| formula | symmetry | system | theory | remark | result | measured |
|---|---|---|---|---|---|---|
| trigonal InKO₈W₂ | P3̄m1, No. 164 | neutral K self-interstitial, simulation box of 36 atoms | LDA | doubtful | net spin magnetisation per cell 0.479 Bohr magnetons; maximum local spin moment 0.040 Bohr magnetons | - |
| W3RuIr2 | P4/mmm | (101) surface, 10.7 Å film | HSE06 | doubtful: it includes the strain energy of another functional's geometry | E_surf 3.58 J m⁻² | - |
| Ga2SeS | - | sheet | MS0 | - | E_vac − E_CBM 3.54 eV | - |
| rhombohedral In₄Rh₃ | R3̄m, No. 166 | (0001) surface, film 7.2 angstroms in thickness | vdW-DF-cx | doubtful: it includes the strain energy of another functional's geometry | E_surf 1.22 J m⁻² | - |
| orthorhombic Au₄BaSr | Immm, No. 71 | - | PET-OMat-S (machine-learned potential) | - | Hill-averaged shear modulus GH 14.67 GPa; isotropic Young's modulus in the Voigt–Reuss–Hill (VRH) scheme 39.69 GPa; Voigt-Reuss-Hill Poisson ratio ν_VRH 0.353; longitudinal sound velocity vl (polycrystalline) 2.537 km s⁻¹; shear sound speed (polycrystalline) 1.210 km s⁻¹; Debye characteristic temperature from elastic data 133.5 K | - |
| hexagonal BaIn₆Pt₄ | P6̄m2, No. 187 | Ga dopant on an In site (12-fold site), site fraction 1/18 | optB88-vdW | doubtful: it includes the strain energy of another functional's geometry | substitution energy -0.04 eV | - |
| cubic Al₃Ti | - | Pb dopant on a Ti site, site fraction 1/8 | r2SCAN | - | substitution energy 4.23 eV | - |
| LaCo2BP | I4mm | neutral P-on-B antisite, 25-atom cell | WC | - | density of states N(E) averaged over approximately EF ± 0.4 eV 0.693 states/eV per atom | - |
| hexagonal GeMn₂ | P6₃/mmc, No. 194 | - | PBEsol | - | density of states N(E) averaged over approximately EF ± 0.2 eV 0.947 states/eV per atom; DOS spin polarization near EF -20.10 %; maximum local spin moment 2.158 Bohr magnetons | - |
| Rb2NiSb2 | Cmcm | - | SevenNet-0 (machine-learned potential) | - | softest optical mode frequency at q = 0 (negative if unstable) -28.82 1/cm | - |
| LiNbO3-type LiO₃Ta | - | Te dopant on a Ta site, dopant: Te, 25% | r2SCAN | - | lattice parameter along the a axis 5.151 angstrom; mean distance between the dopant and its 6 nearest neighbours 2.052 angstrom; relative change in volume per atom 1.244 % | - |
| monoclinic O₉Sc₂Y₄ | P2₁/c, No. 14 | - | PBEsol | - | total (electronic + ionic) dielectric constant 23.6 | - |
| Co3Si | P63/mmc | - | PBEsol | - | lattice parameter along the a axis 4.890 angstrom; cell length c 3.903 angstrom | a = 4.98, c = 4.07 Å (powder) |
| triclinic Ag₄Au₇Pd | P1̄, No. 2 | neutral Ag antisite on the Au site (site 4 of 4), 24-atom host supercell, chemical potentials taken from the elemental phases | WC | doubtful: it includes the strain energy of another functional's geometry | formation enthalpy -0.03 eV | - |
| monoclinic Ba₅CaSi₁₂ | C2/m, No. 12 | pair in the far arrangement | r2SCAN | - | density of states N(E) averaged over approximately EF ± 0.4 eV 0.502 states/eV per atom | - |
| rhombohedral Al₂HfMgO₆ | R3, No. 146 | - | PBEsol | doubtful | direction-averaged hole mass mh (harmonic mean) 1.095 mₑ | - |
| hexagonal CsIrS₂ | P6₃/mmc, No. 194 | (112̄0) surface, film 3.8 angstroms in thickness | r2SCAN | - | E_surf 0.45 J m⁻² | - |
| M'-type DyO₄Ta | - | - | PBEsol | not the ground state | separation of the closest pair of atoms 1.873 angstrom | - |
| orthorhombic GeRhY | Pnma, No. 62 | (110) surface, film 3.6 angstroms in thickness | r2SCAN+SOC | - | WF 3.16 eV | - |
| tetragonal Ag₂Al₂Sr | P4/nmm, No. 129 | - | BEEF-vdW | - | density of states N(E) averaged over approximately EF ± 0.4 eV 0.535 states/eV per atom | - |
| ZrNi5Al4 | P4/mmm | neutral Ni vacancy (site 2 of 3), 40-atom cell | r2SCAN | doubtful: the result may have an error that comes from the set-up or the analysis | average outward movement of the atoms coordinating the defect site -0.085 angstrom | - |
| trigonal Mn₂NiO₈ | P3̄, No. 147 | ultrathin sheet, number of layers: 1 | LDA+U+SOC | - | magnetic moment per atom 0.18 Bohr magnetons per atom | - |
| trigonal HfMo₂N₄Nb | P3m1, No. 156 | - | r2SCAN | - | lattice parameter along the a axis 2.969 angstrom; cell length c 11.07 angstrom | - |
| Ba3SrSn2O8 | Cm | - | PBEsol | - | mean Sr–neighbor distance (8 nearest neighbors) 2.754 angstrom; mean Ba–neighbor distance (8 nearest neighbors) 2.821 angstrom | - |